Calculated properties

YScNiSi2 (C2/m)
functional: DFT (r2SCAN)
largest atomic moment: 0.23 μB
magnetisation: 0.08 T
size of the spin polarisation at Fermi level: 39 %
lead of parallel spins over the best other order: 5 meV per magnetic atom

orthorhombic K₂CmF₆ (Immm)
functional: DFT (r2SCAN)
remark: the magnetic order is undecided
largest atomic moment: 5.59 μB
magnetisation: 0.47 T
lead of parallel spins over the best other order: 0.0 meV per magnetic atom

orthorhombic Cs₂MnF₅ (Cmc2₁)
functional: PBE+U
remark: the magnetic order is undecided
largest atomic moment: 3.29 μB
magnetisation: 0.25 T
lead of parallel spins over the best other order: 0.0 meV per magnetic atom

hexagonal NaNb₂O₄ (P6̄m2)
functional: DFT (r2SCAN)
largest atomic moment: 0.09 μB
magnetisation: 0.04 T
size of the spin polarisation at Fermi level: 31 %
lead of parallel spins over the best other order: 18 meV per magnetic atom

SrTi2OF5 (I4mm)
functional: DFT (r2SCAN)
largest atomic moment: 0.88 μB
magnetisation: 0.00 T
size of the spin polarisation at Fermi level: 0.0 %
lead of parallel spins over the best other order: -36.4 meV per magnetic atom

orthorhombic KCu₂F₆ (Ima2)
functional: r2SCAN+rVV10
largest atomic moment: 0.98 μB
magnetisation: 0.00 T
size of the spin polarisation at Fermi level: 4 %
lead of parallel spins over the best other order: -50.5 meV per magnetic atom

hexagonal Gd₂AuAs₂ (P6₃/mmc)
functional: DFT (r2SCAN)
largest atomic moment: 7.08 μB
magnetisation: 0.00 T
size of the spin polarisation at Fermi level: 0.0 %
lead of parallel spins over the best other order: 0.0 meV per magnetic atom

orthorhombic MnWI₅ (C222₁)
functional: r2SCAN+U+rVV10
largest atomic moment: 4.59 μB
magnetisation: 0.35 T

U4Tc7Ge6 (Im-3m)
functional: DFT (PBE)
largest atomic moment: 0.40 μB
magnetisation: 0.06 T
size of the spin polarisation at Fermi level: 46 %
lead of parallel spins over the best other order: 4 meV per magnetic atom

orthorhombic Ce₂Rh₃PtSi₄ (Ibam)
functional: DFT (r2SCAN)
largest atomic moment: 0.77 μB
magnetisation: 0.00 T
size of the spin polarisation at Fermi level: 6 %
lead of parallel spins over the best other order: -10 meV per magnetic atom

tetragonal CaMnN₂ (I4̄2d)
functional: DFT (PBEsol)
largest atomic moment: 1.02 μB
magnetisation: 0.00 T
size of the spin polarisation at Fermi level: 0.0 %
lead of parallel spins over the best other order: -39 meV per magnetic atom

tetragonal RbLiFeTe₂ (I4̄m2)
functional: DFT (r2SCAN)
largest atomic moment: 3.34 μB
magnetisation: 0.00 T
lead of parallel spins over the best other order: -182 meV per magnetic atom

orthorhombic GdNiC₂ (Amm2)
functional: DFT (r2SCAN)
largest atomic moment: 6.98 μB
magnetisation: 0.00 T
size of the spin polarisation at Fermi level: 0.0 %
lead of parallel spins over the best other order: -4 meV per magnetic atom

Pb2FeTaO6 (C2/m)
functional: r2SCAN+U
largest atomic moment: 3.76 μB
magnetisation: 0.00 T
lead of parallel spins over the best other order: -73 meV per magnetic atom
expt.: Pb2FeTaO6 (alloy, R3m): ordered moment 3.08 μB (for Fe, 10 K, neutron powder diffraction)

tetragonal Mn₇Al₂ (P4₂/mnm)
functional: DFT (r2SCAN)
remark: the magnetic order is undecided
largest atomic moment: 3.75 μB
magnetisation: 0.00 T
size of the spin polarisation at Fermi level: 0.0 %
lead of parallel spins over the best other order: -126 meV per magnetic atom

KNaEuTaO5 (P4/nmm)
functional: DFT (r2SCAN)
largest atomic moment: 6.03 μB
magnetisation: 0.00 T
lead of parallel spins over the best other order: -3 meV per magnetic atom

rhombohedral Li₆BeN₃ (R3̄m)
functional: DFT (r2SCAN)
remark: the magnetic order is undecided
largest atomic moment: 0.75 μB
magnetisation: 0.12 T
size of the spin polarisation at Fermi level: 95 %
lead of parallel spins over the best other order: 0.1 meV per magnetic atom

Cs2NaCeBr6 (Fm-3m)
functional: DFT (r2SCAN)
largest atomic moment: 1.01 μB
magnetisation: 0.03 T
lead of parallel spins over the best other order: 0.0 meV per magnetic atom

hexagonal GdPt₂In (P6₃/mmc)
functional: DFT (r2SCAN)
remark: the magnetic order is undecided
largest atomic moment: 7.07 μB
magnetisation: 1.03 T
size of the spin polarisation at Fermi level: 12 %
lead of parallel spins over the best other order: 2 meV per magnetic atom

trigonal Cr₃Si₂O₇ (P3̄m1)
functional: r2SCAN+U
largest atomic moment: 2.80 μB
magnetisation: 0.00 T
lead of parallel spins over the best other order: -270 meV per magnetic atom

tetragonal RbFeCl₄ (I4₁/a)
functional: r2SCAN+U
largest atomic moment: 3.92 μB
magnetisation: 0.00 T
lead of parallel spins over the best other order: -1 meV per magnetic atom

La2CuNiO6 (R-3)
functional: DFT (r2SCAN)
largest atomic moment: 0.72 μB
magnetisation: 0.10 T
size of the spin polarisation at Fermi level: 100 %
lead of parallel spins over the best other order: -107 meV per magnetic atom

monoclinic BeMnSiO₄ (Pc)
functional: r2SCAN+U
largest atomic moment: 4.14 μB
magnetisation: 0.00 T
lead of parallel spins over the best other order: -7.6 meV per magnetic atom

CaLaNi10 (Immm)
functional: DFT (r2SCAN)
largest atomic moment: 0.56 μB
magnetisation: 0.30 T
size of the spin polarisation at Fermi level: 60 %
lead of parallel spins over the best other order: 35 meV per magnetic atom

ScFe4Si2 (Pnnm)
functional: DFT (PBE)
largest atomic moment: 1.60 μB
magnetisation: 0.00 T
size of the spin polarisation at Fermi level: 0.0 %
lead of parallel spins over the best other order: -20 meV per magnetic atom

cubic MnCoPtAl (F4̄3m)
functional: DFT (r2SCAN)
largest atomic moment: 3.58 μB
magnetisation: 1.10 T
size of the spin polarisation at Fermi level: 74 %
lead of parallel spins over the best other order: 186 meV per magnetic atom

RbKPd2F6 (Fm-3m)
functional: DFT (r2SCAN)
largest atomic moment: 1.21 μB
magnetisation: 0.00 T
lead of parallel spins over the best other order: -380 meV per magnetic atom

monoclinic Ni₃Se₂S (Cm)
functional: DFT (r2SCAN)
largest atomic moment: 0.58 μB
magnetisation: 0.00 T
size of the spin polarisation at Fermi level: 0.0 %
lead of parallel spins over the best other order: -6 meV per magnetic atom

CsBaNiO3 (P21/m)
functional: r2SCAN+U
largest atomic moment: 1.79 μB
magnetisation: 0.00 T
lead of parallel spins over the best other order: -216 meV per magnetic atom

Sc2ZnGe (Amm2)
functional: DFT (r2SCAN)
largest atomic moment: 0.18 μB
magnetisation: 0.10 T
size of the spin polarisation at Fermi level: 23 %
lead of parallel spins over the best other order: 8.2 meV per magnetic atom

IrF5 (Cmcm)
functional: DFT (PBE)
largest atomic moment: 0.82 μB
magnetisation: 0.00 T
lead of parallel spins over the best other order: -12 meV per magnetic atom

Cr5O12 (Pbcn)
functional: r2SCAN+U
largest atomic moment: 2.33 μB
magnetisation: 0.00 T
lead of parallel spins over the best other order: -12 meV per magnetic atom